Relaxed structures from a DFT study of Cr on Pb's site in Pb2ZrTiO6 (R3m)

They can include metastable forms and reference structures, such as a clean host or a free molecule. Learned potentials proposed many of the starting structures, and made any amorphous part.

A periodic cell (CrO36Pb11Ti6Zr6, charge -2), relaxed in HSE06 with forces of up to 0.14 eV/Å left:
60
Lattice="5.7339 -6.621 -4.7477 -2.867 8.2762 -4.7477 5.7339 6.621 4.7477" pbc="T T T"
O 4.077 2.445 -7.683
Ti 2.911 1.711 -6.328
O 4.311 0.814 -5.379
O 4.236 5.787 -5.361
O 2.817 3.248 -5.266
O 7.014 5.698 -5.283
O 1.35 5.798 -5.244
O 5.748 -1.813 -5.146
Pb 0.215 3.261 -4.827
Pb 5.846 3.397 -4.767
Cr -1.578 7.521 -4.279
Zr 5.641 0.052 -3.936
Zr 2.943 4.998 -3.902
Zr 8.674 4.975 -3.891
O 8.54 6.777 -2.96
O 4.224 -0.891 -2.862
O 7.142 -0.898 -2.892
O 5.789 1.738 -2.864
O 1.446 4.045 -2.898
O 4.418 4.078 -2.886
O 7.141 4.057 -2.905
O 2.932 6.755 -2.873
O 4.137 9.184 -2.945
O 1.428 9.031 -2.841
Pb 0.201 6.505 -2.56
O 7.038 9.007 -2.634
Pb 5.782 -3.027 -2.511
Pb 2.652 1.771 -2.493
Pb 8.384 1.625 -2.448
Pb 5.929 6.737 -2.429
Ti 8.675 -1.654 -1.496
Ti 2.81 -1.624 -1.463
Ti -0.071 3.286 -1.459
Ti 5.677 3.327 -1.474
Ti 2.902 8.25 -1.458
O 8.445 -0.028 -0.552
O 2.732 0.095 -0.614
O 7.14 2.479 -0.598
O 10.024 2.451 -0.58
O 1.49 2.575 -0.62
O 5.761 4.949 -0.554
O 4.387 7.521 -0.602
O 2.891 9.963 -0.607
O 4.141 12.469 -0.628
O 4.331 2.509 -0.52
O 7.214 7.352 -0.54
O 1.603 7.521 -0.4
Pb 5.834 0.064 -0.017
Pb 2.691 4.896 -0.019
Pb 8.506 5.021 0.007
Zr 2.814 1.618 0.848
Zr 8.714 1.638 0.857
Zr 5.677 6.597 0.896
O 2.734 3.412 1.847
O 7.232 5.751 1.848
O 5.833 8.369 1.843
O 8.493 3.383 1.862
O 4.141 5.76 1.902
O 4.453 10.788 1.915
Pb 5.864 3.13 2.225

A periodic cell (CrO36Pb11Ti6Zr6, charge -2, net moment 2 μB), relaxed in HSE06 with forces of up to 0.11 eV/Å left:
60
Lattice="5.7339 -6.621 -4.7477 -2.867 8.2762 -4.7477 5.7339 6.621 4.7477" pbc="T T T"
O 4.111 2.474 -7.666
Ti 2.886 1.718 -6.271
O 4.307 0.828 -5.37
O 4.237 5.789 -5.355
O 6.995 5.688 -5.259
O 1.403 5.757 -5.279
O 5.713 -1.809 -5.179
O 2.834 3.244 -5.242
Pb 0.163 3.291 -4.779
Pb 5.785 3.39 -4.759
Cr -1.734 7.609 -4.27
Zr 5.672 0.063 -3.966
Zr 8.647 4.912 -3.883
Zr 2.919 4.997 -3.894
O 4.149 9.148 -2.956
O 4.254 -0.885 -2.915
O 7.166 -0.889 -2.919
O 5.785 1.742 -2.872
O 7.113 4.049 -2.895
O 1.386 4.122 -2.879
O 4.413 4.088 -2.881
O 8.525 6.727 -2.937
O 2.855 6.75 -2.857
O 1.441 9.053 -2.829
O 7.067 9.005 -2.653
Pb 5.813 -3.048 -2.514
Pb 0.223 6.519 -2.477
Pb 5.956 6.721 -2.453
Pb 8.391 1.598 -2.448
Pb 2.644 1.66 -2.434
Ti 2.897 -1.673 -1.57
Ti 8.678 -1.669 -1.493
Ti -0.057 3.276 -1.456
Ti 5.682 3.317 -1.486
Ti 2.931 8.276 -1.477
O 8.448 -0.035 -0.563
O 2.656 0.12 -0.562
O 10.021 2.423 -0.581
O 7.137 2.46 -0.61
O 1.505 2.619 -0.601
O 5.767 4.936 -0.559
O 7.227 7.361 -0.559
O 4.394 7.51 -0.603
O 2.938 9.995 -0.606
O 4.096 12.534 -0.573
O 4.329 2.485 -0.52
O 1.604 7.555 -0.428
Pb 5.812 0.071 -0.013
Pb 2.696 4.924 -0.044
Pb 8.527 5 -0.044
Zr 8.724 1.606 0.838
Zr 2.866 1.672 0.875
Zr 5.674 6.586 0.876
O 8.47 3.358 1.821
O 7.251 5.752 1.804
O 5.858 8.354 1.843
O 2.741 3.434 1.863
O 4.172 5.749 1.916
O 4.424 10.738 1.908
Pb 5.943 3.21 2.253

A periodic cell (CrO36Pb11Ti6Zr6, charge -4), relaxed in HSE06:
60
Lattice="5.7339 -6.621 -4.7477 -2.867 8.2762 -4.7477 5.7339 6.621 4.7477" pbc="T T T"
O 4.203 2.458 -7.434
Ti 2.922 1.742 -6.315
O 7.164 5.548 -5.292
O 1.457 5.678 -5.331
O 5.855 -1.659 -5.248
O 4.19 0.691 -5.223
Pb 0.301 3.56 -5.218
O 4.403 5.762 -5.181
O 2.811 3.174 -5.107
O 4.655 -4.274 -4.897
Pb 2.925 -1.3 -4.931
Pb 5.917 3.583 -4.899
O 6.117 8.014 -4.826
Zr 5.829 0.138 -3.933
Zr 2.975 5.04 -3.943
Zr 8.68 5.032 -3.908
O 4.361 -1 -2.894
O 1.302 4.166 -2.893
O 6.961 4.177 -2.855
O 2.721 6.72 -2.863
O 4.219 8.983 -2.853
O 1.512 9.134 -2.932
O 7.29 -0.859 -2.794
O 5.454 1.722 -2.796
Pb 8.41 1.661 -2.798
O 8.468 6.635 -2.767
Pb 5.514 -3.032 -2.67
O 4.215 4.054 -2.674
Pb 6.046 6.838 -2.683
O 0.214 1.513 -2.579
Pb 3.025 1.884 -2.594
Pb 0.23 6.371 -2.461
O 7.07 9.017 -2.476
Ti 2.75 -1.62 -1.585
Ti 8.692 -1.448 -1.556
Ti -0.142 3.122 -1.621
Ti 2.971 8.297 -1.555
Ti 5.732 3.37 -1.456
Cr 10.225 0.722 -1.419
O 1.357 7.448 -0.701
O 1.619 2.629 -0.562
O 2.804 9.893 -0.602
O 2.984 -0.075 -0.539
O 4.356 2.398 -0.503
O 7.126 2.418 -0.527
O 4.388 12.359 -0.494
O 5.683 4.837 -0.387
O 7.21 7.261 -0.445
O 4.234 7.477 -0.432
Pb 2.617 4.684 -0.254
Pb 5.538 0.185 -0.076
Zr 8.643 1.654 0.709
Zr 2.72 1.576 0.834
Zr 5.689 6.631 0.811
O 3.01 3.383 1.805
O 7.362 5.646 1.861
O 8.742 3.252 2.03
O 4.278 10.647 2.026
Pb 5.468 3.283 2.189
O 4.559 5.629 2.219

A periodic cell (CrO36Pb11Ti6Zr6, charge -4), relaxed in HSE06 with forces of up to 0.26 eV/Å left:
60
Lattice="5.7339 -6.621 -4.7477 -2.867 8.2762 -4.7477 5.7339 6.621 4.7477" pbc="T T T"
O 4.199 2.483 -7.425
Ti 2.925 1.733 -6.304
O 1.451 5.636 -5.353
O 7.169 5.565 -5.327
O 5.912 -1.615 -5.241
O 4.199 0.675 -5.225
O 4.362 5.659 -5.195
O 2.777 3.141 -5.109
Pb 0.211 3.56 -5.074
Pb 2.857 -1.348 -4.991
Pb 5.925 3.565 -4.932
Zr 8.692 5.109 -3.968
Zr 5.751 0.056 -3.91
Zr 2.941 5.01 -3.925
O 1.253 4.167 -2.975
Pb 8.404 2.114 -2.941
O 7.109 4.089 -2.886
O 4.242 8.947 -2.883
O 1.446 9.088 -2.875
O 4.333 -0.989 -2.809
O 7.282 -0.896 -2.835
O 5.755 1.724 -2.832
O 2.668 6.628 -2.794
O 8.464 6.683 -2.785
O 4.167 3.976 -2.699
Pb 5.987 6.954 -2.74
Pb 5.466 -3.095 -2.597
Pb 2.983 1.9 -2.519
O 7.055 8.998 -2.479
Pb 0.293 6.565 -2.441
Ti 8.581 -1.656 -1.59
Ti 2.775 -1.59 -1.586
Ti -0.001 3.285 -1.607
Ti 2.908 8.298 -1.571
Ti 5.729 3.341 -1.502
O 1.654 2.653 -0.611
O 2.873 -0.117 -0.491
O 4.356 2.202 -0.502
O 7.224 2.308 -0.512
O 7.264 7.222 -0.475
O 1.374 7.476 -0.507
O 4.422 12.296 -0.514
O 4.353 7.439 -0.424
O 10.252 2.274 -0.287
O 5.724 4.767 -0.255
O 2.774 9.823 -0.258
O 8.904 -0.169 -0.22
Pb 2.645 4.843 -0.188
Pb 5.66 0.29 -0.11
Zr 5.72 6.639 0.712
Zr 2.744 1.555 0.818
Zr 8.6 1.7 0.815
O 3.037 3.382 1.758
O 7.361 5.638 1.883
O 8.745 3.306 1.987
Pb 5.46 3.478 2.024
O 4.225 10.63 2.044
O 5.803 8.136 2.112
O 4.502 5.703 2.15
Cr 4.688 7.188 3.466

A periodic cell (CrO36Pb11Ti6Zr6, charge -2, net moment 4 μB), relaxed in HSE06 with forces of up to 0.18 eV/Å left:
60
Lattice="5.7339 -6.621 -4.7477 -2.867 8.2762 -4.7477 5.7339 6.621 4.7477" pbc="T T T"
O 3.923 2.444 -7.837
Ti 2.848 1.694 -6.215
O 4.278 0.78 -5.427
O 7.147 5.597 -5.449
O 1.476 5.785 -5.407
O 5.869 -1.64 -5.287
O 2.965 3.279 -5.263
O 4.388 5.824 -5.253
Pb 2.854 -1.548 -4.781
Pb 5.78 3.319 -4.77
Cr 8.082 8.499 -4.369
Zr 8.606 5.045 -3.952
Zr 5.818 -0.027 -3.879
Zr 2.891 5.003 -3.93
O 8.304 6.873 -3.111
O 5.768 1.752 -2.965
O 1.291 4.206 -2.983
O 4.279 -0.851 -2.914
O 7.006 4.235 -2.941
O 2.732 6.752 -2.893
O 4.113 9.082 -2.869
O 7.327 -0.807 -2.775
O 4.28 4.115 -2.807
O 1.434 9.151 -2.849
Pb 5.452 -3.34 -2.54
O 7.07 9.245 -2.525
Pb 3.021 1.758 -2.421
Pb 0.132 6.475 -2.415
Pb 5.824 6.504 -2.405
Pb 8.781 1.603 -2.339
Ti 5.778 3.287 -1.555
Ti 8.613 -1.678 -1.463
Ti 2.788 -1.649 -1.512
Ti 0.038 3.262 -1.55
Ti 2.906 8.253 -1.467
O 7.407 2.452 -0.6
O 1.701 2.575 -0.646
O 1.438 7.452 -0.592
O 3.017 -0.034 -0.544
O 4.421 2.387 -0.507
O 5.84 5.041 -0.487
O 7.238 7.397 -0.534
O 4.282 7.468 -0.549
O 2.851 9.901 -0.541
O 4.403 12.384 -0.526
O 8.949 -0.147 -0.366
O 10.315 2.067 -0.369
Pb 5.518 0.036 -0.04
Pb 2.877 4.842 -0.034
Pb 5.694 9.939 -0.027
Zr 2.685 1.575 0.821
Zr 8.505 1.662 0.925
Zr 5.753 6.568 0.909
O 2.905 3.381 1.818
O 8.69 3.469 1.828
O 5.703 8.408 1.803
O 4.259 5.74 1.911
O 7.324 5.797 1.929
O 4.221 10.76 1.966
Pb 5.411 3.11 2.167

A periodic cell (CrO36Pb11Ti6Zr6, charge +4), relaxed in DD-RSH-CAM:
60
Lattice="5.7339 -6.621 -4.7477 -2.867 8.2762 -4.7477 5.7339 6.621 4.7477" pbc="T T T"
O 3.912 2.47 -7.879
Ti 2.818 1.594 -6.181
O 2.671 3.336 -5.363
O 7.088 5.652 -5.315
O 1.434 5.915 -5.265
O 5.626 -1.707 -5.241
O 4.121 0.88 -5.208
O 4.292 5.851 -5.225
Pb 3.036 -1.413 -4.861
Pb 0.069 3.274 -4.827
Pb 5.934 3.304 -4.83
Pb 2.771 8.056 -4.786
Cr 5.605 -5.512 -4.404
Zr 2.926 4.889 -3.896
Zr 8.585 5.181 -3.861
Zr 5.904 -0.039 -3.809
O 7.222 9.094 -3.177
O 4.223 -0.818 -2.871
O 7.053 4.022 -2.872
O 5.619 1.713 -2.809
O 1.25 4.096 -2.789
O 4.315 4.056 -2.797
O 2.703 6.635 -2.833
O 1.388 8.98 -2.805
O 4.235 8.981 -2.773
Pb 8.695 1.999 -2.734
O 7.279 -0.843 -2.639
Pb 3.239 1.586 -2.581
O 8.386 6.643 -2.601
Pb 0.292 6.678 -2.465
Pb 5.533 -3.103 -2.351
Pb 5.784 6.584 -2.405
Ti 8.544 -1.987 -1.737
Ti -0.04 3.454 -1.618
Ti 5.793 3.325 -1.516
Ti 2.919 8.314 -1.465
Ti 2.78 -1.587 -1.442
O 2.986 0.012 -0.566
O 5.66 4.965 -0.595
O 7.157 2.488 -0.541
O 4.216 2.552 -0.52
O 4.174 7.305 -0.506
O 1.384 7.424 -0.526
O 7.027 7.568 -0.525
O 4.316 12.388 -0.48
O 1.032 2.247 -0.379
O 10.088 2.237 -0.388
O 2.828 9.77 -0.37
Pb 3.184 5.055 -0.31
Zr 2.946 1.595 0.763
Zr 8.375 1.886 0.96
Zr 5.736 6.659 0.989
O 5.524 8.427 1.837
O 4.236 5.51 1.853
O 7.212 5.68 1.929
O 2.688 3.245 1.959
O 8.649 3.419 2.033
O 4.181 10.656 2.085
Pb 5.748 3.597 2.345
O 5.594 6.516 4.199

A periodic cell (CrO36Pb11Ti6Zr6, charge +2, net moment 2 μB), relaxed in DD-RSH-CAM with forces of up to 0.11 eV/Å left:
60
Lattice="5.7339 -6.621 -4.7477 -2.867 8.2762 -4.7477 5.7339 6.621 4.7477" pbc="T T T"
O 3.211 0.347 -8.173
O 1.952 2.494 -7.866
O 4.426 2.494 -7.468
Ti 2.817 1.728 -6.116
O 4.246 0.741 -5.393
O 7.072 5.721 -5.318
O 4.254 5.85 -5.32
O 5.715 -1.77 -5.244
O 2.873 3.252 -5.181
O 1.347 5.825 -5.186
Pb 3.209 8.163 -4.789
Pb 5.723 3.454 -4.743
Zr 8.587 5.045 -4.055
Cr -2.163 8.639 -4.122
Zr 5.554 0.053 -3.831
Zr 2.78 4.922 -3.825
O 7.084 -0.889 -2.897
O 5.738 1.81 -2.906
O 7.195 4.129 -2.9
O -1.27 4.224 -2.899
O 4.473 4.225 -2.9
O 4.396 9.124 -2.895
O 2.984 6.714 -2.841
O 1.64 9.08 -2.788
O 4.146 -0.833 -2.721
O 1.486 3.973 -2.619
Pb 5.942 -3.058 -2.48
Pb 8.347 1.764 -2.507
Pb 2.396 1.593 -2.423
Pb 5.547 6.484 -2.443
Pb -0.063 6.57 -2.446
Ti -0.215 3.364 -1.575
Ti 8.697 -1.651 -1.508
Ti 5.673 3.304 -1.507
Ti 2.818 8.221 -1.459
Ti 2.877 -1.66 -1.401
O 9.821 2.588 -0.733
O 4.369 12.176 -0.735
O 8.5 -0.015 -0.577
O 4.229 2.519 -0.602
O 7.071 2.495 -0.599
O 5.744 4.959 -0.572
O 4.316 7.418 -0.579
O 7.186 7.482 -0.633
O 1.48 7.396 -0.533
O 3.005 9.86 -0.512
O 1.006 1.887 -0.367
O 2.476 -0.15 -0.234
Pb 5.538 9.822 -0.131
Pb 8.469 4.909 0.001
Pb 2.658 5.105 -0.03
Zr 8.844 1.575 0.799
Zr 3.179 1.73 0.906
Zr 5.612 6.549 0.904
O 2.71 3.409 1.843
O 8.575 3.37 1.779
O 5.736 8.384 1.803
O 4.091 5.748 1.878
O 7.188 5.773 1.894
Pb 6.168 3.117 2.123

A periodic cell (CrO36Pb11Ti6Zr6, charge +1, net moment 3 μB), relaxed in DD-RSH-CAM with forces of up to 0.10 eV/Å left:
60
Lattice="5.7339 -6.621 -4.7477 -2.867 8.2762 -4.7477 5.7339 6.621 4.7477" pbc="T T T"
O 3.199 0.293 -7.954
O 1.886 2.464 -7.908
O 4.407 2.489 -7.5
Ti 2.856 1.696 -6.189
O 4.272 0.753 -5.356
O 2.877 3.263 -5.253
O 4.266 5.824 -5.32
O 7.098 5.767 -5.286
O 5.738 -1.76 -5.235
O 1.339 5.821 -5.196
Pb 3.165 8.193 -4.775
Pb 5.725 3.438 -4.744
Cr -2.249 8.583 -4.249
Zr 8.603 5.06 -3.98
Zr 2.793 4.929 -3.857
Zr 5.573 0.039 -3.822
O 7.113 -0.895 -2.896
O 5.751 1.796 -2.897
O 7.191 4.107 -2.891
O 4.462 4.184 -2.911
O 2.989 6.702 -2.858
O 4.36 9.099 -2.901
O 1.607 9.059 -2.818
O 4.143 -0.849 -2.737
O 1.494 3.959 -2.665
Pb 5.969 -3.149 -2.474
Pb 8.371 1.808 -2.499
Pb -0.133 6.644 -2.472
Pb 2.459 1.669 -2.405
Pb 5.558 6.507 -2.429
Ti 8.703 -1.638 -1.497
Ti -0.125 3.331 -1.493
Ti 5.651 3.291 -1.498
Ti 2.813 8.237 -1.474
Ti 2.867 -1.664 -1.427
O 9.866 2.564 -0.712
O 7.209 7.46 -0.671
O 4.332 12.206 -0.706
O 8.482 -0.015 -0.577
O 4.222 2.497 -0.599
O 7.079 2.491 -0.596
O 5.735 4.95 -0.588
O 4.313 7.412 -0.587
O 1.495 7.401 -0.525
O 2.988 9.866 -0.539
O 1.121 2.101 -0.409
O 2.428 -0.153 -0.33
Pb 5.562 9.864 -0.054
Pb 8.462 4.92 0.011
Pb 2.666 5.123 -0.03
Zr 8.809 1.586 0.803
Zr 3.076 1.731 0.923
Zr 5.628 6.555 0.888
O 8.552 3.361 1.805
O 5.76 8.354 1.815
O 4.467 10.806 1.844
O 2.745 3.426 1.877
O 7.183 5.722 1.859
O 4.117 5.758 1.89
Pb 6.11 3.133 2.174

A periodic cell (CrO36Pb11Ti6Zr6, net moment 4 μB), relaxed in DD-RSH-CAM with forces of up to 0.14 eV/Å left:
60
Lattice="5.7339 -6.621 -4.7477 -2.867 8.2762 -4.7477 5.7339 6.621 4.7477" pbc="T T T"
O 4.17 2.442 -7.685
Ti 2.898 1.693 -6.268
O 5.787 -1.652 -5.352
O 4.291 0.835 -5.327
O 2.915 3.292 -5.333
O 7.075 5.736 -5.295
O 1.364 5.813 -5.312
O 4.271 5.796 -5.349
Pb 0.041 3.341 -4.724
Pb 5.731 3.295 -4.746
Cr -1.816 7.646 -4.324
Zr 5.661 0.009 -3.897
Zr 8.575 4.91 -3.87
Zr 2.94 4.978 -3.894
O 4.158 -0.889 -2.87
O 7.176 -0.905 -2.914
O 5.814 1.721 -2.891
O 4.398 4.039 -2.886
O 7.108 4.037 -2.853
O 1.374 4.139 -2.921
O 2.83 6.7 -2.872
O 8.583 6.704 -2.923
O 1.501 9.049 -2.865
O 4.215 9.033 -2.916
O 7.113 8.996 -2.702
Pb 5.985 -3.278 -2.48
Pb 5.867 6.84 -2.451
Pb 2.661 1.696 -2.412
Pb 8.377 1.677 -2.401
Pb 0.307 6.504 -2.401
Ti 2.971 -1.703 -1.598
Ti 8.677 -1.632 -1.463
Ti -0.064 3.273 -1.469
Ti 5.681 3.342 -1.473
Ti 2.909 8.317 -1.514
O 2.67 -0.003 -0.587
O 8.489 -0.011 -0.558
O 4.3 2.459 -0.564
O 7.122 2.456 -0.575
O 1.454 2.591 -0.602
O 1.488 7.434 -0.575
O 7.238 7.354 -0.566
O 4.341 7.499 -0.592
O 2.904 9.931 -0.59
O 4.206 12.536 -0.562
O 10.032 2.527 -0.524
O 5.747 4.923 -0.542
Pb 8.426 5.121 -0.109
Pb 5.877 0.07 -0.014
Pb 2.735 4.953 -0.006
Zr 2.927 1.667 0.864
Zr 8.723 1.656 0.883
Zr 5.642 6.632 0.89
O 7.182 5.708 1.792
O 2.738 3.387 1.871
O 8.466 3.38 1.946
O 4.176 5.712 1.903
O 5.83 8.384 1.875
O 4.383 10.679 1.857
Pb 5.892 3.413 2.296

A periodic cell (CrO36Pb11Ti6Zr6, charge -1, net moment 3 μB), relaxed in DD-RSH-CAM with forces of up to 0.14 eV/Å left:
60
Lattice="5.7339 -6.621 -4.7477 -2.867 8.2762 -4.7477 5.7339 6.621 4.7477" pbc="T T T"
O 4.153 2.444 -7.66
Ti 2.908 1.689 -6.257
O 5.786 -1.638 -5.385
O 4.266 5.796 -5.353
O 4.291 0.86 -5.337
O 2.88 3.28 -5.309
O 1.434 5.736 -5.309
O 7.039 5.726 -5.273
Pb 5.757 3.316 -4.736
Pb 0.116 3.361 -4.742
Cr -1.824 7.652 -4.313
Zr 5.671 0.024 -3.928
Zr 8.598 4.905 -3.859
Zr 2.941 4.977 -3.903
O 4.217 -0.892 -2.959
O 7.186 -0.888 -2.932
O 5.819 1.735 -2.902
O 4.408 4.049 -2.882
O 7.094 4.043 -2.859
O 1.368 4.152 -2.917
O 2.812 6.704 -2.876
O 8.569 6.709 -2.907
O 4.192 9.021 -2.926
O 1.496 9.06 -2.872
O 7.104 8.99 -2.701
Pb 5.864 -3.194 -2.437
Pb 8.36 1.637 -2.415
Pb 2.678 1.659 -2.366
Pb 0.334 6.506 -2.427
Pb 5.922 6.806 -2.438
Ti 2.922 -1.694 -1.574
Ti 8.682 -1.655 -1.481
Ti -0.059 3.276 -1.483
Ti 5.677 3.345 -1.476
Ti 2.93 8.318 -1.512
O 8.479 -0.017 -0.586
O 7.115 2.437 -0.602
O 4.299 2.477 -0.553
O 1.458 2.636 -0.592
O 1.495 7.438 -0.607
O 7.217 7.375 -0.556
O 4.335 7.494 -0.591
O 2.885 9.924 -0.587
O 2.638 0.109 -0.533
O 10.04 2.521 -0.538
O 5.747 4.922 -0.535
O 4.12 12.514 -0.521
Pb 5.832 0.058 -0.01
Pb 2.748 4.946 0.004
Pb 8.502 5.033 -0.035
Zr 8.72 1.616 0.854
Zr 2.9 1.681 0.888
Zr 5.663 6.636 0.881
O 8.431 3.334 1.84
O 7.195 5.719 1.813
O 2.755 3.427 1.876
O 4.197 5.721 1.912
O 5.851 8.381 1.883
O 4.39 10.675 1.861
Pb 5.926 3.383 2.297

A periodic cell (CrO36Pb11Ti6Zr6, charge -2), relaxed in DD-RSH-CAM with forces of up to 0.11 eV/Å left:
60
Lattice="5.7339 -6.621 -4.7477 -2.867 8.2762 -4.7477 5.7339 6.621 4.7477" pbc="T T T"
O 4.139 2.385 -7.692
Ti 2.912 1.72 -6.293
O 4.241 5.828 -5.368
O 4.281 0.84 -5.336
O 2.878 3.275 -5.303
O 7.007 5.699 -5.276
O 1.39 5.809 -5.274
O 5.707 -1.811 -5.151
Pb 0.177 3.236 -4.761
Pb 5.853 3.365 -4.756
Cr -1.583 7.514 -4.304
Zr 5.623 0.063 -3.946
Zr 2.969 4.98 -3.902
Zr 8.661 4.956 -3.886
O 8.579 6.738 -2.954
O 4.222 -0.877 -2.851
O 7.143 -0.882 -2.918
O 5.782 1.748 -2.871
O 7.149 4.041 -2.921
O 1.433 4.103 -2.926
O 4.451 4.11 -2.895
O 2.882 6.747 -2.882
O 1.442 9.043 -2.885
O 4.166 9.14 -2.942
O 7.088 9.011 -2.68
Pb 0.249 6.468 -2.591
Pb 5.787 -3.003 -2.48
Pb 2.628 1.701 -2.455
Pb 8.356 1.611 -2.425
Pb 5.962 6.734 -2.414
Ti 8.677 -1.655 -1.479
Ti 5.669 3.324 -1.473
Ti 2.903 8.246 -1.453
Ti 2.835 -1.631 -1.403
Ti -0.093 3.291 -1.44
O 4.103 12.466 -0.655
O 8.48 -0.025 -0.569
O 2.707 0.144 -0.636
O 7.118 2.468 -0.606
O 10.001 2.466 -0.581
O 1.46 2.589 -0.624
O 5.78 4.955 -0.563
O 7.203 7.411 -0.566
O 4.361 7.501 -0.597
O 2.905 9.954 -0.626
O 4.31 2.534 -0.541
O 1.581 7.552 -0.414
Pb 5.811 0.067 0.021
Pb 2.684 4.908 0.006
Pb 8.521 4.977 0.07
Zr 2.816 1.648 0.862
Zr 8.723 1.612 0.863
Zr 5.666 6.574 0.896
O 2.709 3.419 1.847
O 7.224 5.776 1.847
O 5.817 8.367 1.832
O 8.467 3.373 1.857
O 4.146 5.734 1.892
O 4.46 10.767 1.886
Pb 5.91 3.152 2.244

A periodic cell (CrO36Pb11Ti6Zr6, charge -2, net moment 2 μB), relaxed in DD-RSH-CAM:
60
Lattice="5.7339 -6.621 -4.7477 -2.867 8.2762 -4.7477 5.7339 6.621 4.7477" pbc="T T T"
O 4.15 2.456 -7.649
Ti 2.89 1.726 -6.258
O 4.251 5.806 -5.356
O 4.278 0.85 -5.341
O 2.841 3.261 -5.252
O 7.009 5.702 -5.272
O 1.443 5.77 -5.314
O 5.679 -1.826 -5.19
Pb 0.146 3.28 -4.733
Pb 5.781 3.373 -4.739
Cr -1.749 7.616 -4.267
Zr 5.664 0.065 -3.981
Zr 8.645 4.903 -3.876
Zr 2.925 4.992 -3.901
O 4.172 9.116 -2.956
O 4.251 -0.887 -2.94
O 7.166 -0.876 -2.943
O 5.777 1.749 -2.887
O 7.109 4.043 -2.908
O 4.419 4.099 -2.888
O 1.364 4.172 -2.89
O 2.809 6.745 -2.856
O 8.544 6.704 -2.924
O 1.473 9.088 -2.857
O 7.106 9.001 -2.69
Pb 5.81 -3.039 -2.485
Pb 2.631 1.614 -2.401
Pb 8.36 1.587 -2.433
Pb 0.276 6.484 -2.443
Pb 5.976 6.723 -2.436
Ti 2.912 -1.682 -1.577
Ti 8.681 -1.67 -1.486
Ti 5.669 3.313 -1.49
Ti 2.936 8.286 -1.474
Ti -0.077 3.265 -1.447
O 8.465 -0.033 -0.579
O 2.653 0.119 -0.551
O 10.005 2.422 -0.585
O 7.115 2.452 -0.623
O 1.484 2.607 -0.608
O 5.777 4.938 -0.57
O 7.21 7.393 -0.575
O 4.377 7.502 -0.598
O 2.959 10.001 -0.621
O 4.109 12.533 -0.563
O 4.313 2.501 -0.537
O 1.594 7.602 -0.442
Pb 5.794 0.071 0.02
Pb 2.698 4.93 -0.021
Pb 8.533 4.976 -0.021
Zr 8.731 1.585 0.841
Zr 2.867 1.688 0.886
Zr 5.665 6.578 0.87
O 8.464 3.353 1.801
O 7.25 5.765 1.798
O 5.866 8.353 1.835
O 2.739 3.447 1.858
O 4.175 5.74 1.905
O 4.416 10.704 1.895
Pb 5.953 3.218 2.285

A periodic cell (CrO36Pb11Ti6Zr6, charge -4), relaxed in DD-RSH-CAM with forces of up to 0.11 eV/Å left:
60
Lattice="5.7339 -6.621 -4.7477 -2.867 8.2762 -4.7477 5.7339 6.621 4.7477" pbc="T T T"
O 4.196 2.449 -7.433
Ti 2.922 1.737 -6.3
O 5.823 -1.662 -5.27
O 7.16 5.585 -5.3
O 1.45 5.69 -5.319
O 4.181 0.702 -5.222
O 4.387 5.814 -5.177
O 2.806 3.188 -5.12
Pb 0.342 3.565 -5.116
O 4.594 -4.27 -4.881
Pb 2.96 -1.302 -4.919
Pb 5.969 3.579 -4.889
O 6.095 8.061 -4.824
Zr 5.835 0.133 -3.933
Zr 3.005 5.053 -3.937
Zr 8.701 5.053 -3.919
O 1.5 9.121 -2.95
O 4.356 -1.009 -2.902
O 1.318 4.161 -2.907
O 6.988 4.159 -2.875
O 7.247 -0.945 -2.843
O 5.456 1.712 -2.801
Pb 8.379 1.679 -2.784
O 8.455 6.646 -2.776
O 2.738 6.718 -2.839
O 4.2 8.991 -2.832
Pb 5.523 -3.019 -2.651
O 4.253 4.05 -2.701
Pb 6.077 6.847 -2.716
O 0.192 1.499 -2.626
Pb 3.045 1.888 -2.569
Pb 0.25 6.348 -2.455
O 7.063 9.016 -2.468
Ti 2.759 -1.62 -1.579
Ti 8.67 -1.418 -1.565
Ti -0.19 3.097 -1.63
Ti 5.74 3.355 -1.473
Ti 2.974 8.275 -1.519
Cr 10.231 0.717 -1.407
O 1.359 7.438 -0.704
O 2.981 -0.069 -0.558
O 7.169 2.378 -0.574
O 1.578 2.603 -0.554
O 2.765 9.899 -0.608
O 4.363 2.413 -0.526
O 7.228 7.267 -0.454
O 4.387 12.384 -0.503
O 5.725 4.815 -0.41
O 4.222 7.49 -0.396
Pb 2.587 4.648 -0.211
Pb 5.564 0.196 -0.039
Zr 2.698 1.545 0.834
Zr 8.636 1.669 0.806
Zr 5.741 6.6 0.792
O 3.017 3.356 1.785
O 7.373 5.648 1.848
O 8.729 3.268 2.046
O 4.308 10.704 1.991
Pb 5.424 3.29 2.196
O 4.532 5.652 2.167
